Task: estimate the PET-OMat (a learned potential that was trained on PBE), at its own relaxed structure and not DFT's result for NaCl-type CsH.
Answer: average volume per atom 33.4 Å³/atom
As measured, it has a volume of 32.40 Å³/atom (diffraction).

Q: What does revPBE+D3 give for β-GaS?
A: The elastic tensor component C33 is 57.7 GPa, the elastic tensor component C44 is 14.0 GPa and the elastic tensor component C66 is 42.3 GPa.
Measurements on it find a C33 of 36 GPa (295 K, ultrasound), a C44 of 8.1 GPa (β, single crystal, Brillouin scattering) and a C66 of 44.3 GPa (Brillouin scattering by Polian et al.).

Task: estimate the MS2 result for Ti₂CS MAX phase.
Answer: orientation-averaged shear modulus G 144 GPa, polycrystalline Young's modulus E 346 GPa, isotropic Poisson's ratio 0.200, elastic tensor component C11 356 GPa, elastic tensor component C12 102 GPa and elastic tensor component C13 109 GPa
Measurements on it find a shear modulus of 129 GPa (polycrystal, sound velocity), a Young's modulus of 290 GPa (hexagonal 211 MAX phase, ceramic, 300 K, ultrasonic echo-pulse) and a Poisson's ratio of 0.16 (ultrasonic pulse-echo sound velocities).

Task: estimate the r2SCAN, Reuss's bound at 300 K result for bixbyite In2O3 (Ia-3).
Answer: bulk modulus B 163 GPa
In experiments on In2O3 (Ia-3), the bulk modulus is 178.9 GPa (cubic).

Task: estimate the revTPSS result for Pd₂ZrIn (Fm3̄m).
Answer: average volume per atom 17.5 Å³/atom

Q: What does DFT-PBEsol give for chalcopyrite AgFeSe₂?
A: The unit-cell parameter a is 5.787 angstrom and the lattice parameter c is 10.801 angstrom.

Task: estimate the optB88-vdW result for Cs₂HfF₆ (P3̄m1).
Answer: theoretical min. direct gap 7.45 eV

Q: What does LAK give for hexagonal CrH?
A: The m_spin(Cr) is 2.67 Bohr magnetons.